| formula | space group | case | method | remark | result | experiment |
|---|---|---|---|---|---|---|
| Li2RuIn | F-43m, no. 216 | - | PBEsol | - | lowest q = 0 optical phonon frequency ν_opt (minus sign if imaginary) 176.0 cm-1; electron-phonon coupling strength λ 0.238; electronic MFP λ_e (T = 300 K) 10.00 nm | - |
| CsNaMg2P2 | P4mm, no. 99 | - | HSE06 | - | computed VBM–CBM gap 1.80 eV | - |
| Co3Ga2Ge2 | Immm | - | PET-OMat-S (machine-learned potential) | - | Hill-averaged shear modulus G_H 57.03 GPa; isotropic Young's modulus in the Voigt–Reuss–Hill (VRH) scheme 149.9 GPa; ν_H 0.314; longitudinal acoustic velocity (polycrystalline average) 5.074 km/s; aggregate shear-wave velocity V_S 2.643 km/s; Θ_D (elastic) 370.6 K | - |
| Ba3SrTa2O9 | P-3m1, no. 164 | +2.4% biaxial strain in the (10-10) plane | HSE06 | - | computed direct band gap 5.018 eV; elastic strain energy 9.391 meV/atom; half-trace of the in-plane stress tensor (compression negative) 3.879 GPa | - |
| Rb2InSbTe4 | P2/m, no. 10 | on the lattice of Rb2YSbTe4 | HSE06 | - | computed direct band gap 1.364 eV | - |
| FeCo2Mg4 | I4/mmm, no. 139 | - | PBEsol | - | elastic constant C13 55.55 GPa; elastic constant C33 64.59 GPa; elastic constant C44 58.95 GPa; max. atomic spin moment m_s 2.206 μ_B; ν_H 0.294; longitudinal acoustic velocity (polycrystalline average) 5.064 km/s | - |
| Ag2SrSnCl6 | R3, no. 146 | - | LDA (VWN) | - | m_e* 1.05 m_0 | - |
| SnZn3Se2Te2 | Amm2, no. 38 | - | DD-r²SCANH | - | computed VBM–CBM gap 1.26 eV | - |
| Sr4SnTe5 | I4/mmm, no. 139 | +1.5% uniaxial strain along [001] | PBEsol | without LO-TO splitting | maximum zone-center phonon frequency (no LO-TO splitting) 132 cm-1 | - |
| Ba3Ti2Se6 | I4/mmm | - | HSE06 | doubtful: the run may have ended in a false, metastable or unconverged electronic or spin state | total magnetic moment per atom 0.15 μB/atom | - |
| RePd2PtO6 | Cmmm | - | PBEsol+SOC | - | density of states within about 0.2 eV of the Fermi energy 0.614 states/eV per atom | - |
| Cs4Zn2SnSi | Amm2, no. 38 | - | HISS | - | hole effective mass (harmonic mean over directions) 0.770 m_0; Hill-averaged shear modulus G_H 4.62 GPa; isotropic Young's modulus in the Voigt–Reuss–Hill (VRH) scheme 12.37 GPa; highest Γ-point phonon frequency of the simulation cell 334.8 cm-1; ΔE_mix vs. Cmcm Cs2ZnSi and Cmcm Cs2ZnSn -2.316 meV/atom; ν_H 0.339 | - |
| MgPbF6 | R-3, no. 148 | - | SevenNet-l3i5 (machine-learned potential) | - | average volume per atom 15.1 Å3/atom | volume 13.88 Å³/atom (diffraction) |
| BaMnPF | P4/nmm, no. 129 | - | PBEsol | - | average volume per atom 18.1 Å3/atom | volume 20.75 Å³/atom (293 K, diffraction) |
| CdZrZn2 | P4/mmm, no. 123 | - | r2SCAN | - | density of states within about 0.2 eV of the Fermi energy 0.417 states/eV per atom; average Fermi velocity 6.679 10⁵ m/s; intraband plasma frequency ω_p (isotropic average) 5.593 eV; in-plane Drude plasma frequency 5.652 eV; intraband plasma frequency ω_p (E ∥ c) 5.475 eV; directionally averaged resistivity–mean free path product 11.82 10⁻¹⁶ Ω m² | - |
| Al6N5P | P31m, no. 157 | +2.4% biaxial strain in the (0001) plane, other dimensions held | HSE06 | - | computed direct band gap 4.123 eV | - |
| W2CoIr3 | R-3m, no. 166 | on the lattice of Nb2CoIr3 | PBEsol | - | density of states within about 0.2 eV of the Fermi energy 1.298 states/eV per atom; spin polarization P close to the Fermi level -18.57 %; max. atomic spin moment m_s 1.004 μ_B | - |
| LiVS3 | Cm, no. 8 | - | r2SCAN | - | m_e* 1.61 m_0 | - |
| CsKBe2Br6 | Cm, no. 8 | -1.5% biaxial strain in the (100) plane | PBEsol | without LO-TO splitting | maximum zone-center phonon frequency (no LO-TO splitting) 548 cm-1 | - |
| Ca3Mn2O5 | Immm, no. 71 | - | PBEsol | - | density of states within about 0.2 eV of the Fermi energy 0.153 states/eV per atom; spin polarization P close to the Fermi level -36.43 %; max. atomic spin moment m_s 2.727 μ_B | - |
| AuAlS2 | I-42d, no. 122 | - | PBEsol+SOC | - | m_e* 0.15 m_0 | - |
| Ti2RuRh | Fm-3m, no. 225 | - | LDA | doubtful: it includes the strain energy of another functional's geometry | enthalpy of formation -0.73 eV/atom | - |
| MgSnS2 | P63mc | - | SCAN+rVV10 | - | enthalpy of formation -0.98 eV/atom | - |
| Hf2PdSb3 | P-4m2, no. 115 | - | PBEsol | - | density of states within about 0.4 eV of the Fermi energy 0.527 states/eV per atom; highest Γ-point phonon frequency of the simulation cell 193.4 cm-1 | - |